## half-Heusler ScNiSb
PBEsol results
B0: 115 GPa

## TlGa₃Al₂N₆ [P3m1]
HSE06 results
enthalpy of formation: -0.57 eV/atom

## Sc3AlO [Pm-3m]
r²SCAN results
enthalpy of formation: -1.59 eV/atom

## Rb₂AuCl [Fm3̄m]
HSEsol results
calculated min. direct gap: 4.067 eV
Voigt–Reuss–Hill shear modulus: 8.50 GPa
E_Hill: 21.77 GPa
elastic tensor component C11: 34.70 GPa
elastic tensor component C12: 7.39 GPa
elastic tensor component C44: 6.13 GPa

## ordered BeCd₀.₅Zn₀.₅Te₂ [P3m1]
SevenNet-0 (machine-learned potential) results
enthalpy of formation: -0.38 eV/atom

## GeSi₂ [I4₁/amd]
LDA results
mean atomic volume: 20.5 A^3/atom

## CoNi₃Ga₄Ge₄ [I4̄2m]
r²SCAN+rVV10 results
density of states within about 0.4 eV of the Fermi energy: 0.452 states/eV per atom

## Cs₄TlI₅ [I4]
r²SCAN+SOC results
remark: doubtful
directional harmonic mean hole mass ⟨1/mh*⟩⁻¹: 3.144 m₀

## BaCoSiO₆ [P312]
HSE06 results
remark: not the ground state; without LO-TO splitting
highest Γ-point phonon frequency: 737 cm^-1

## 3R-ZnIn₂S₄, +0.5% biaxial strain in the (0001) plane
DD-RSH-CAM results
calculated min. direct gap: 1.512 eV
measured: unstrained ZnIn2S4 (R3m): band gap = 2.86 eV (single crystal, optical absorption at room temperature)

## Ta₂AgF₁₂ [P1̄]
r²SCAN+D3(BJ) results
unit-cell edge length a: 5.044 Å
lattice parameter b: 5.468 Å
cell parameter along the c axis: 8.871 Å
density: 5.386 g/cc
⟨dNN⟩: 1.919 Å
measured: a = 9.044, b = 5.596, c = 5.198 Å (diffraction, on the paper's own axes)

## SbSBr [C2/m], at 4 GPa
rVV10 results
calculated bandgap energy: 1.00 eV
measured: SbSBr (Pnma) at ambient pressure: band gap = 2.2 eV

## AgSbF₄ [P4/mmm]
TASK results
me*: 0.54 m₀

## InGa₃Al₃P₇ [R3m]
PET-OMAD-S (machine-learned potential) results
mean atomic volume: 21.0 A^3/atom

## Li₂TiCrS₄ [P2/m]
optB86b-vdW results
remark: doubtful
calculated bandgap energy: 0.00 eV

## BaAuIn3 [I4mm]
PET-MAD-S 1.6 (machine-learned potential) results
elastic tensor component C44: 30.17 GPa
ν_VRH: 0.312
aggregate compressional wave velocity VP: 3.190 km/s
vt (polycrystal): 1.669 km/s
elastic Debye temperature θD: 183.3 K

## BaCu₂O₂ [I4₁/amd], +4.5% shear strain between [100] and [001]
PET-OMat-S (machine-learned potential) results
remark: without LO-TO splitting
highest Γ-point phonon frequency: 597 cm^-1

## LaFeF₆ [Fm3̄m]
r²SCAN results
mean atomic volume: 19.4 A^3/atom

## Sc₃Cu₂Sn₃ [P6̄2m]
PBEsol results
B0: 77 GPa

## WPt5 [P-62m], at 6 GPa
OFR2 results
mean atomic volume: 14.8 A^3/atom

## ordered FrZn₀.₅Cd₀.₅I₃ [P3̄m1]
PBEsol results
mean atomic volume: 40.3 A^3/atom

## Zn₆Te₅Se [Cm]
PET-MAD-S 1.6 (machine-learned potential) results
B0: 49 GPa

## SrLa₂TiO₆ [C2/m]
vdW-DF2 results
calculated bandgap energy: 2.99 eV

## LaCu₂Hg₂ [Fmmm]
r²SCAN results
density of states within about 0.4 eV of the Fermi energy: 0.593 states/eV per atom
highest zone-center phonon frequency of the computed cell: 226.8 cm^-1